- purple plague (AuAl2) (Fm-3m), on the lattice of AuGa2: DFT-LDA C<sub>44</sub> 52.94 GPa, VRH Poisson's ratio 0.315, longitudinal wave speed c<sub>L</sub> in a polycrystal 4.590 km s⁻¹, speed of sound (shear waves, polycrystal) 2.385 km s⁻¹, Debye temperature Θ<sub>D</sub> from the average sound velocity 300.8 K; vs experiment: unstrained AuAl2 (Fm-3m): Debye temperature 192 K (from 197Au recoil-free fraction, Mössbauer recoil-free fraction)
- hexagonal ordered Sn<sub>0.5</sub>Ge<sub>0.5</sub> (P6<sub>3</sub>mc): WC speed of sound (shear waves, polycrystal) 2.403 km s⁻¹, Debye temperature Θ<sub>D</sub> from the average sound velocity 258.2 K
- trigonal ordered Ga<sub>0.5</sub>Al<sub>0.5</sub>As<sub>0.5</sub>Sb<sub>0.5</sub> (P3m1), +2% biaxial strain in the (0001) plane: DFT (PBE) theoretical band gap 0.17 eV
- trigonal ordered Zr<sub>0.5</sub>Ti<sub>0.5</sub>Se<sub>2</sub> (P-3m1), on the lattice of ZrTiS4: PBE+D3(BJ) bulk modulus B 77 GPa
- rock-salt GeC (Fm-3m): DFT (PBE) density 6.652 g/cm³, nearest-neighbor distance averaged over all atoms 2.194 Å, a-axis length 4.388 Å, closest interatomic contact involving germanium 2.194 Å
- hexagonal RbAlSiO<sub>4</sub> (P6<sub>3</sub>): DFT (PBE) atomic volume 15.7 Å³ per atom
- tetragonal ordered In<sub>0.5</sub>Al<sub>0.5</sub>P (P-4m2), +2.4% uniaxial strain along [001]: GFN1-xTB (tight binding) atomic volume 23.9 Å³ per atom
- cubic perovskite YAlO3 (Pm-3m): DFT (PBEsol) theoretical smallest direct gap 3.396 eV
- Zn2SSe (R3m): DFT (PBEsol) lowest zone-center optical phonon frequency (negative if imaginary) 60.91 1/cm
- beta-tin germanium (I4<sub>1</sub>/amd): PET-OMat-S (machine-learned potential) (remark: without LO-TO splitting) highest Γ-point phonon frequency 161 1/cm; vs experiment: Ge (diamond cubic, Fd-3m): highest zone-centre phonon 300.5 cm⁻¹ (300 K, micro-Raman spectroscopy)
- orthorhombic ordered Hf<sub>0.5</sub>Zr<sub>0.5</sub>SiO<sub>4</sub> (C222), +0.5% uniaxial strain along [100]: PET-OMAD-S (machine-learned potential) (remark: without LO-TO splitting) highest Γ-point phonon frequency 885 1/cm; vs experiment: unstrained Hf0.5Zr0.5SiO4 (alloy, I41/amd): highest zone-centre phonon 1014 cm⁻¹ (Raman spectroscopy)
- monoclinic SnSi<sub>3</sub>CGe<sub>3</sub> (Cm), +0.75% uniaxial strain along [010]: DFT (PBE) energy relative to the unstrained structure 0.417 meV atom⁻¹, σ (uniaxial, tension positive) 0.963 GPa
- FeB-type zirconium monosilicide, +1.12% shear strain between [010] and [100]: DFT-LDA theoretical band gap 0.00 eV; vs experiment: unstrained ZrSi (B27, Pnma): band gap 0 eV (metallic, no gap)
- orthorhombic LaScO3 (Pnma), +1.5% uniaxial strain along [100]: DFT (r2SCAN) (remark: without LO-TO splitting) highest Γ-point phonon frequency 661 1/cm
- InB2P3 (Cmcm): rev-vdW-DF2 atomic volume 16.3 Å³ per atom
- orthorhombic ordered Ta<sub>0.5</sub>Nb<sub>0.5</sub>Sb (Imm2), -0.8% biaxial strain in the (100) plane: DFT (PBEsol) energy relative to the unstrained structure 1.246 meV atom⁻¹, direction-averaged in-plane stress σ<sub>ip</sub> (positive for tension) -1.041 GPa
- trigonal InBN<sub>2</sub> (P3m1): PBE0 theoretical smallest direct gap 2.627 eV
- Sn (Ia-3): WC near-Fermi-level density of states (DOS, window half-width ≈ 0.2 eV) 0.312 states/eV per atom
- Ni2STe (P-6m2): DFT (PBE) density 7.140 g/cm³, nearest-neighbor distance averaged over all atoms 2.501 Å, a-axis length 3.760 Å, average Ni-site bond length (7 nearest neighbors) 2.528 Å
- monoclinic ordered Zn<sub>0.5</sub>Cd<sub>0.5</sub>In<sub>2</sub>Se<sub>4</sub> (C2): DFT (r2SCAN) a-axis length 8.246 Å, unit-cell parameter b 11.69 Å, c-axis length 8.256 Å, density 5.297 g/cm³, nearest-neighbor distance averaged over all atoms 2.563 Å, angle between the a and c axes of the conventional cell 90.01 °
- rhombohedral ScBi<sub>2</sub>FeO<sub>6</sub> (R3): DFT (PBE) (remark: doubtful) m<sub>e</sub>* 3.80 m_0
- cubic PdAl<sub>2</sub> (Fm-3m): DFT (PBEsol) near-Fermi-level density of states (DOS, window half-width ≈ 0.2 eV) 0.383 states/eV per atom, average band velocity magnitude at E<sub>F</sub> 10.59 10⁵ m/s
- tetragonal ordered Hf<sub>0.5</sub>Zr<sub>0.25</sub>Ti<sub>0.25</sub>S<sub>2</sub> (P-42m): DFT (PBE) theoretical smallest direct gap 0.658 eV
- corundum-type Mg4Ta2O9 (P-3c1): PET-OMat-S (machine-learned potential) atomic volume 11.1 Å³ per atom; vs experiment: volume 10.82 Å³/atom (diffraction)
- tetragonal Si<sub>2</sub>CGe (P-4m2): DFT (PBE) E<sub>form</sub> 0.30 eV per atom
- tetragonal Hf<sub>2</sub>Au (I4/mmm), -1.5% biaxial strain in the (001) plane: DFT (PBEsol) a-axis length 3.161 Å, c-axis length 11.78 Å, density 15.63 g/cm³, nearest-neighbor distance averaged over all atoms 2.941 Å, shortest Au–X distance (X in the first shell) 2.941 Å, d<sub>max</sub> from Au to its first coordination shell 3.161 Å; vs experiment: unstrained Hf2Au (I4/mmm): a = 3.231, c = 11.606 Å (X-ray powder diffraction)
- CdSn2ZnO4 (P4/nmm): PBE+D3(BJ) theoretical band gap 1.01 eV
- monoclinic ordered In<sub>0.75</sub>Ga<sub>0.25</sub>Se<sub>0.625</sub>S<sub>0.375</sub> (Pm): PBE+D3(BJ) atomic volume 27.1 Å³ per atom
- Rh2Al5 (P63/mmc), +1.5% biaxial strain in the (10-10) plane: DFT (PBEsol) atomic volume 15.3 Å³ per atom
- orthorhombic CoPdNiSi<sub>6</sub> (Imm2): DFT (PBEsol) atomic volume 13.6 Å³ per atom
- monoclinic InGa<sub>5</sub>P<sub>6</sub> (Cm): GFN1-xTB (tight binding) atomic volume 22.9 Å³ per atom
- monoclinic ordered Sn<sub>0.25</sub>Si<sub>0.25</sub>Ge<sub>0.5</sub> (Pm), +0.75% biaxial strain in the (100) plane: PW91 near-Fermi-level density of states (DOS, window half-width ≈ 0.4 eV) 0.063 states/eV per atom